hexagonal NiSe (P63/mmc)
functional: r2SCAN meta-GGA
Debye temperature (elastic): 243.4 K

HfTi2PdNi3P4 (Pm)
functional: r2SCAN meta-GGA
Debye temperature (elastic): 468.8 K

MgHgCdS3 (P3m1)
functional: DFT (PBEsol)
Debye temperature (elastic): 214.1 K

rutile NbO2 (P42/mnm)
functional: SevenNet-l3i5 (machine-learned potential)
Debye temperature (elastic): 539.4 K
experiment: NbO2 (I41/a): Debye temperature = 597 K (from elastic constants, from low-temperature ultrasonic elastic constants)

Cu2MnSiSSe3 (Cm)
functional: DFT (PBEsol)
Debye temperature (elastic): 272.7 K
hole eff. mass (directional harmonic avg.): 0.353 m_e

MgCuAlTe3 (Cm)
functional: r2SCAN meta-GGA
Debye temperature (elastic): 225.1 K

Rh5Cu3 (Cmmm)
functional: HSE12s
Debye temperature (elastic): 391.7 K

Ti3MoZn2 (Cmmm)
functional: DFT (PBEsol)
Debye temperature (elastic): 350.6 K

KRb5Cu2Br4 (C2/m)
functional: r2SCAN meta-GGA
Debye temperature (elastic): 136.5 K

LuInCr2O8 (P-3m1)
functional: r2SCAN meta-GGA
Debye temperature (elastic): 256.5 K

VSiC2 (R3m)
functional: DFT (PBEsol)
Debye temperature (elastic): 734.8 K

BaAuCu2 (R-3m)
functional: HSE06 hybrid DFT
Debye temperature (elastic): 157.8 K

LaY2Zn6Al6 (Fmmm)
functional: DFT (PBEsol)
Debye temperature (elastic): 399.3 K

Sr2PdH4 (I4/mmm)
functional: SOGGA11
Debye temperature (elastic): 291.7 K

Zn4SeTe3 (Cmmm)
functional: DFT (PBEsol)
Debye temperature (elastic): 227.7 K

In4AlAs4Sb (Imm2)
functional: DFT (PBEsol)
Debye temperature (elastic): 241.9 K

silver antimony telluride (R-3m)
functional: SevenNet-l3i5 (machine-learned potential)
Debye temperature (elastic): 174.2 K

MnCu7 (I4/mmm)
functional: MACE-MPA-0 (machine-learned potential)
Debye temperature (elastic): 350.8 K

Ba4SbAsBr2 (I-4m2)
functional: r2SCAN meta-GGA
Debye temperature (elastic): 176.8 K

Ba5Mg (Cmmm)
functional: PET-OMat-S (machine-learned potential)
Debye temperature (elastic): 112.4 K

kotulskite (palladium monotelluride)
functional: BEEF-vdW
Debye temperature (elastic): 171.6 K
experiment: Debye temperature = 213 K (NiAs-type hexagonal, single crystal, calorimetric, low-temperature specific heat)

Sr2BiNbO6 (C2/m), at the lattice parameters of Ba2BiNbO6
functional: DFT (PBEsol)
Debye temperature (elastic): 352.2 K

MnCu2Ga (P4/mmm)
functional: MACE-MPA-0 (machine-learned potential)
remark: not the ground state
Debye temperature (elastic): 332.9 K

Ga5NP4 (Imm2)
functional: PET-OMat-S (machine-learned potential)
Debye temperature (elastic): 443.2 K